Compound	Symmetry	System	Theory	Atomic volume [Å³ per atom]	expt.
CdAl2SiN4	I-42m	at 10 GPa	LDA	10.4	-
Al2In3P5	No. 160	-	PBEsol	23.3	-
Zn6Pd3TiZr2	No. 44	-	r²SCAN+D3(BJ)	15.2	-
Ga2O3	Pbcn	+1% uniaxial strain along [001]	r2SCAN	9.4	unstrained Ga2O3 (C2/m): volume = 10.44 Å³/atom (273 K, diffraction)
Ga2SiS	No. 122	-1% uniaxial strain along [100]	r²SCAN-L	21.5	-
AlGa3P2As2	No. 156	+1.6% uniaxial strain along [1-100]	GFN1-xTB (tight binding)	22.9	-
cubic antiperovskite SnCa3O	-	-	r²SCAN0	22.3	volume = 22.59 Å³/atom (diffraction)
ZnZr3Hf2	No. 123	-	MS-B86bl	21.4	-
AlCuMg2Se4	No. 121	-3% biaxial strain in the (100) plane	AM05	23.3	-
BaSr2MgAg2	I4mm	-	PBEsol	31.7	-
InGa3P4	P3m1	-	r2SCAN	21.6	-
ZnHgMg2TeSe3	No. 25	-	LDA	26.4	-